TiPt3Ag2 [Cmmm] by PBEsol → mean atomic volume 15.4 A^3/atom
Na2O [Fd-3m] by LDA → mean atomic volume 39.1 A^3/atom; vs measured: Na2O (Fm-3m): volume 14.25 Å³/atom (diffraction)